| crystal | space group | system | functional | remark | result | expt. |
|---|---|---|---|---|---|---|
| Fe2PdPt3Ni2 | Pmmm, #47 | - | rVV10 | doubtful: it includes the strain energy of another functional's geometry | heat of formation -0.1 eV per atom | - |
| CdBr2 | - | sheet, on the lattice of HgBr2 | DFT (PBEsol) | doubtful | directional harmonic mean hole mass ⟨1/m_h*⟩⁻¹ 1.416 m_0 | - |
| Ti2N2O | Cmc21, #36 | - | DFT (PBEsol) | - | m_e* 0.91 m_0 | - |
| TiReFeIr | P4mm, #99 | - | DFT (PBEsol) | - | density of states within about 0.2 eV of the Fermi energy 0.714 states/eV per atom; mean Fermi speed 2.906 10⁵ m/s; spin polarisation near the Fermi level -25.58 %; maximum site-projected spin moment 1.581 μ_B | - |
| WRu4Ir | Amm2, #38 | -2.4% [100] uniaxial strain | DFT (PBEsol) | - | density of states within about 0.2 eV of the Fermi energy 0.810 states/eV per atom; energy relative to the unstrained structure 14.44 meV/atom; uniaxial stress (tension positive) -14.00 GPa | - |
| Bi2Se2Te | - | two-dimensional crystal, -1% in-plane biaxial strain | DFT-LDA | - | EA 4.9 eV | - |
| AgAuF4 | I4/mcm, #140 | - | PBE+D3(BJ) | - | volume 15 A^3/atom | volume 15.12 Å³/atom (diffraction) |
| Zn2BiBr | R3m | - | PBE+D3(BJ) | - | heat of formation -0.1 eV per atom | - |
| AgCuCl2 | P3m1, #156 | biaxial ε_∥ = +3.6%, (0001) plane | DFT (PBE) | - | m_e* 0.22 m_0 | - |
| GaAlO3 | - | sheet | HSEsol | doubtful | EA 6.7 eV | - |
| ordered ZnS0.5Se0.5 | P3m1, #156 | -1% [11-20] uniaxial strain | DFT (PBE) | - | volume 22 A^3/atom | - |
| SrHg | Pm-3m | - | r2SCAN meta-GGA | - | volume 31 A^3/atom | volume 30.16 Å³/atom (diffraction) |
| ZnAs | Pbca | +1.2% uniaxial strain along [010] | PET-OMat-S (machine-learned potential) | - | energy relative to the unstrained structure 1.002 meV/atom; uniaxial stress (tension positive) 1.272 GPa | - |
| ordered In0.5Ga0.5N | Cm, #8 | - | GLLB-SC | - | directional harmonic mean hole mass ⟨1/m_h*⟩⁻¹ 0.367 m_0 | - |
| Mg2Cd3HgTe6 | Cm, #8 | biaxial ε_∥ = +1%, (100) plane | DFT (PBE) | - | maximum first-shell bond length around tellurium 2.893 Å; ε_zz (z normal to the (100) plane) -1.323 % | - |
| SnPt3SSe7 | P3m1, #156 | - | r²SCAN+D3(BJ)-ATM | doubtful: it includes the strain energy of another functional's geometry | heat of formation -0.5 eV per atom | - |
| TiO2(B) | - | - | PET-OMat-S (machine-learned potential) | without LO-TO splitting | highest-frequency Γ mode without LO–TO splitting 820 cm⁻¹ | TiO2 (C2/m): highest zone-centre phonon 857 cm⁻¹ (nanostructure, Raman spectroscopy) |
| SrBaHfSnO6 | P4/mmm, #123 | - | r2SCAN meta-GGA | - | theoretical density 7.350 g/cm^3; ⟨d_NN⟩ 2.217 Å; cell parameter a 4.123 Å; lattice constant c 16.43 Å; Sn-site bond length averaged over the 6 nearest neighbours 2.055 Å | - |
| ordered Hf0.5Zr0.5O2 | I41/a, #88 | - | r²SCAN+SOC | - | volume 11 A^3/atom | - |
| LaAlSc2O6 | R32, #155 | - | MACE-MPA-0 (machine-learned potential) | without LO-TO splitting | highest-frequency Γ mode without LO–TO splitting 669 cm⁻¹ | - |
| In2NAs | P3m1, #156 | biaxial ε_∥ = -1.5%, (10-10) plane | PET-OMAD-S (machine-learned potential) | - | energy relative to the unstrained structure 3.643 meV/atom; mean biaxial stress (tension positive) -1.809 GPa | - |
| MnCdSeTe | P3m1, #156 | - | DFT-LDA | - | density of states within about 0.2 eV of the Fermi energy 0.474 states/eV per atom; mean Fermi speed 3.015 10⁵ m/s; spin polarisation near the Fermi level -15.72 %; maximum site-projected spin moment 4.082 μ_B | - |
| CuRuRhNiAl4 | Pmm2, #25 | +0.75% [100]/[010] shear strain | r2SCAN meta-GGA | - | ⟨d_NN⟩ 2.528 Å; minimum distance from Cu to its nearest neighbors 2.545 Å; maximum first-shell bond length around copper 2.990 Å | - |
| ZrMoN2 | P-6m2, #187 | - | DFT (PBE) | doubtful: it includes the strain energy of another functional's geometry | heat of formation -0.8 eV per atom | - |
| IrCS4 | P21/c, #14 | +0.75% [100] uniaxial strain | DFT (PBEsol) | - | volume 18 A^3/atom | - |
| Mo3WS8 | Imm2 | - | MACE-MPA-0+D3(BJ) (machine-learned potential) | without LO-TO splitting | highest-frequency Γ mode without LO–TO splitting 485 cm⁻¹ | - |
| B2AsSb | P3m1, #156 | - | r2SCAN meta-GGA | - | volume 16 A^3/atom | - |
| NiCuSe2S2 | P2/m, #10 | +1% [001] uniaxial strain | DFT (PBEsol) | - | cell parameter a 4.772 Å; cell length b 3.627 Å; lattice constant c 5.805 Å; theoretical density 5.691 g/cm^3; ⟨d_NN⟩ 2.295 Å; minimum distance from S to its nearest neighbors 2.104 Å | - |
| Mg6Zn2Te7Se | Imm2, #44 | biaxial ε_∥ = -0.75%, (001) plane | DFT (PBEsol) | - | directional harmonic mean hole mass ⟨1/m_h*⟩⁻¹ 0.284 m_0; energy relative to the unstrained structure 0.882 meV/atom; mean biaxial stress (tension positive) -0.740 GPa | - |
| Sb2S3 | - | two-dimensional crystal, +1.6% in-plane biaxial strain | DFT (PBE) | - | EA 4.6 eV | - |
| Ba2FeVO6 | P4/mmm, #123 | - | CHGNet 0.3.0 (machine-learned potential) | - | incompressibility 128 GPa | - |
| cubic Rb2SiF6 | - | - | DFT (PBE) | - | orientationally averaged electronic relative permittivity ε_r,∞ 1.878; mean long-wavelength refractive index 1.370; optical anisotropy Δn (n_e − n_o) 0.000 | refractive index 1.3534 (at 589 nm) |